Simulation summary

DFT (PBEsol) predicts that the (100) surface of Ga5P2As2Sb (space group C2) (17.9 Å film) has an electron affinity of 3.79 eV.
r²SCAN+SOC predicts that Bi substituting for Ir in TaIrSi (space group Pnma) (1 in 8) has a DOS near E_F (about ±0.4 eV) of 0.400 states/eV per atom.
hybrid DFT (HSE06) gives NbWO5 (space group P4/nmm) a computed energy band gap of 0.00 eV.
PET-OMAD-S (machine-learned potential) gives Sc₅PdGa₄ (space group P4/mmm, tetragonal) a volume per atom of 18.0 Å³ per atom.
DFT (PBEsol) predicts that ordered Sr₀.₇₅Ca₀.₂₅FeO₃ (space group Amm2, orthorhombic) has an a-axis lattice constant of 7.510 Å, a lattice constant b of 7.515 Å and a unit-cell parameter c of 7.554 Å.
mBEEF predicts that Br_O (next to 2 Ga and 1 Ta) in wolframite-type gallium orthotantalate (1 out of 16) (remark: doubtful: a missing or small moment may come from starting with too little spin, or none) has a computed widest band gap in the vicinity of the Fermi level of 3.108 eV and a computed HOMO-LUMO energy gap ΔE_HL of 0.000 eV. In experiments on undoped GaTaO4 (P2/c), the band gap is 4.61 eV (powder, diffuse reflectance).
r²SCAN+D3(BJ)-ATM gives the (311) dilithium oxide surface (space group Fm3̄m, cubic) (film 9.7 angstroms in thickness) a computed energy band gap of 3.03 eV. Measurements on bulk Li2O (Fm-3m) find an optical gap of 6.6 eV (optical absorption).
hybrid DFT (HSE06) predicts that the (001) HfPtPd₂ surface (space group Cmcm, orthorhombic) (film 4.6 angstroms in thickness) (remark: doubtful: it includes the strain energy of another functional's geometry) has a surface energy per unit area of 1.67 J/m2.